Computed values

Crystal; Symmetry; Case; Functional; Remark; Result; lab value
2H-SiC; -; O replacing C (OC), 1 in 18; HSE06; -; "calculated widest band gap in the vicinity of the Fermi level 1.369 eV; calculated HOMO-LUMO energy gap ΔE_HL 0.866 eV"; undoped SiC (2H, P63mc): band gap = 3.2 eV
BaBiSe3; P-1; -; r2SCAN; -; "calculated widest band gap in the vicinity of the Fermi level 1.260 eV; calculated HOMO-LUMO energy gap ΔE_HL 1.260 eV"; BaBiSe3 (orthorhombic BaBiSe3 type, P212121): band gap = 0.9 eV (powder, 300 K, diffuse reflectance)
Ca2Zn2P3; P-1; Se replacing P (SeP) (next to 3 Ca and 4 Zn), 1 in 12; LDA; -; "calculated widest band gap in the vicinity of the Fermi level 0.273 eV; calculated HOMO-LUMO energy gap ΔE_HL 0.000 eV"; -
MgGeO3 ilmenite; -; -; r²SCANh; -; "calculated widest band gap in the vicinity of the Fermi level 5.774 eV; calculated HOMO-LUMO energy gap ΔE_HL 5.774 eV"; MgGeO3 (Pbca): optical gap = 5.68 eV (polycrystal, 295 K, diffuse reflectance)
alpha-Ge3N4; -; Zn replacing Ge (ZnGe) (site 1 of 2), 1 in 12; HISS; doubtful; calculated widest band gap in the vicinity of the Fermi level 2.209 eV; -
Sr6ZrO8; Fm-3m; -; HSE06; -; "calculated widest band gap in the vicinity of the Fermi level 5.277 eV; calculated HOMO-LUMO energy gap ΔE_HL 5.277 eV"; -
Al2SSe2; Imm2; neutral missing S atom (VS), 45-atom cell; HSE06; -; "calculated widest band gap in the vicinity of the Fermi level 3.272 eV; calculated HOMO-LUMO energy gap ΔE_HL 3.272 eV"; -
MgZnGa4O8; R3m; neutral Zn-on-Mg antisite, 56-atom cell; r²SCAN+D4; -; "calculated widest band gap in the vicinity of the Fermi level 2.513 eV; calculated HOMO-LUMO energy gap ΔE_HL 2.513 eV"; undoped Zn0.5Mg0.5Ga2O4 (alloy, spinel, Fd-3m): optical gap = 4.75 eV (single crystal, 298 K, direct, from α² extrapolation, optical absorption)
In5AlP4As2; P-4m2; Ga replacing In (GaIn) (next to 4 As), 1 in 20; LDA; -; "calculated widest band gap in the vicinity of the Fermi level 0.332 eV; calculated HOMO-LUMO energy gap ΔE_HL 0.332 eV"; -
KCr5S8; C2/m; -; HISS; not the ground state; "calculated widest band gap in the vicinity of the Fermi level 2.118 eV; calculated HOMO-LUMO energy gap ΔE_HL 2.118 eV; highest spin magnetic moment among all atomic sites 3.013 μ_B"; -
CdHgS2; I-42d; neutral Cd antisite on the Hg site (CdHg), 32-atom cell; DD-RSH-CAM; -; "calculated widest band gap in the vicinity of the Fermi level 1.563 eV; calculated HOMO-LUMO energy gap ΔE_HL 1.563 eV"; -
B4PAsSb2; Pmm2; Si replacing As (SiAs), 1 in 8; HSE06; -; "calculated widest band gap in the vicinity of the Fermi level 0.812 eV; calculated HOMO-LUMO energy gap ΔE_HL 0.000 eV"; -
MnSe; P4/nmm; -; LDA; -; "calculated widest band gap in the vicinity of the Fermi level 1.089 eV; calculated HOMO-LUMO energy gap ΔE_HL 1.089 eV"; MnSe (NaCl type, Fm-3m): band gap = 2.5 eV
Y2Sc3In3N8; P-4m2; neutral Y antisite on the In site (YIn) (site 1 of 3), 32-atom cell; HSE06; -; "calculated widest band gap in the vicinity of the Fermi level 1.828 eV; calculated HOMO-LUMO energy gap ΔE_HL 1.828 eV"; -
La5GaTe8; I-4; Ca replacing La (CaLa) (site 2 of 2), 1 in 10; HSE06; -; "calculated widest band gap in the vicinity of the Fermi level 0.828 eV; calculated HOMO-LUMO energy gap ΔE_HL 0.000 eV"; -
delafossite AgAlO2; R-3m; -; ωB97X; -; "calculated widest band gap in the vicinity of the Fermi level 7.928 eV; calculated HOMO-LUMO energy gap ΔE_HL 7.928 eV"; band gap = 3.2 eV (3-layer polytype, powder, diffuse reflectance)
In5Ga3TeSe7; Pm; As replacing Se (AsSe) (site 1 of 7), 14.3% As; HSE06+D3(BJ); -; "calculated widest band gap in the vicinity of the Fermi level 0.832 eV; calculated HOMO-LUMO energy gap ΔE_HL 0.000 eV"; -
HgP2; Pna2_1; -; HSE06; -; "calculated widest band gap in the vicinity of the Fermi level 1.936 eV; calculated HOMO-LUMO energy gap ΔE_HL 1.936 eV"; -
Bi2O2Se; I4/mmm; Ga replacing Bi (GaBi), 1 in 10; r²SCAN+rVV10; -; "calculated widest band gap in the vicinity of the Fermi level 0.940 eV; calculated HOMO-LUMO energy gap ΔE_HL 0.940 eV"; -
CsCaN3O6; R3; Rb substituting for Cs, 1 in 4; HSE06; -; "calculated widest band gap in the vicinity of the Fermi level 4.736 eV; calculated HOMO-LUMO energy gap ΔE_HL 4.736 eV"; -
Sc5In2AlN8; P2/m; -; BLYP; -; "calculated widest band gap in the vicinity of the Fermi level 1.282 eV; calculated HOMO-LUMO energy gap ΔE_HL 1.282 eV"; -
Al3B2As5; R3m; neutral missing B atom (VB) (site 2 of 2), 70-atom cell; HSE06; doubtful: the cells may differ in a second way, such as a distortion that only some of them made, so their differences needn't come from the stated change; calculated widest band gap in the vicinity of the Fermi level 0.579 eV; -
Al6AsP5; Cm; S substituting for P (site 2 of 3), 1 in 15; r2SCAN; -; "calculated widest band gap in the vicinity of the Fermi level 1.844 eV; calculated HOMO-LUMO energy gap ΔE_HL 0.000 eV"; -
AgNCO; P2_1/m; Ni replacing Ag (NiAg), 1 in 8; GW (G0W0@r²SCAN); -; "calculated widest band gap in the vicinity of the Fermi level 2.408 eV; calculated HOMO-LUMO energy gap ΔE_HL 2.408 eV"; -
SiO2; P1; Fe replacing Si (FeSi) (site 4 of 4), 1 in 8; HSE06; doubtful; calculated widest band gap in the vicinity of the Fermi level 2.440 eV; undoped SiO2 (phase not stated): band gap = 9.0 eV (indirect)
K2LiGaF6; Fm-3m; Zn replacing Ga (ZnGa), 1 in 4; RS-DDH; doubtful: the run may have ended in a false, metastable or unconverged electronic or spin state; "calculated widest band gap in the vicinity of the Fermi level 9.058 eV; calculated HOMO-LUMO energy gap ΔE_HL 0.000 eV"; -
BaCuAs; P213; neutral Ba interstitial, 24-atom cell; HSE06; -; "calculated widest band gap in the vicinity of the Fermi level 0.761 eV; calculated HOMO-LUMO energy gap ΔE_HL 0.000 eV"; -
MgCd2Zn3S6; P3m1; Se replacing S (SeS) (site 3 of 6), 1 in 24; LDA; -; "calculated widest band gap in the vicinity of the Fermi level 1.073 eV; calculated HOMO-LUMO energy gap ΔE_HL 1.073 eV"; -
Ga2TeSe; P-1; neutral missing Ga atom (VGa) (site 2 of 4), 32-atom cell; rVV10; -; "calculated widest band gap in the vicinity of the Fermi level 0.300 eV; calculated HOMO-LUMO energy gap ΔE_HL 0.000 eV"; GaTe0.5Se0.5 (alloy, monoclinic, C2/m): band gap = 1.8 eV (nanostructure, photoluminescence)
double perovskite Sr2AlNbO6; -; -; WC; -; "calculated widest band gap in the vicinity of the Fermi level 3.024 eV; calculated HOMO-LUMO energy gap ΔE_HL 3.024 eV"; -
chalcopyrite CuAlS2; I-42d; Mo substituting for Al, 1 in 8; r²SCAN+rVV10; -; "calculated widest band gap in the vicinity of the Fermi level 0.327 eV; calculated HOMO-LUMO energy gap ΔE_HL 0.327 eV"; undoped CuAlS2 (chalcopyrite, I-42d): band gap = 3.49 eV
NaAlP2Se6; -; As replacing P (AsP) in a sheet, 12.5% As; HSE06; -; "calculated widest band gap in the vicinity of the Fermi level 3.003 eV; calculated HOMO-LUMO energy gap ΔE_HL 3.003 eV"; -